{"formula": "rock-salt YS", "sg": "Fm-3m", "measured": "volume = 20.65 Å³/atom (diffraction)", "xc": "LDA", "cell volume per atom [Å3/atom]": 19.7}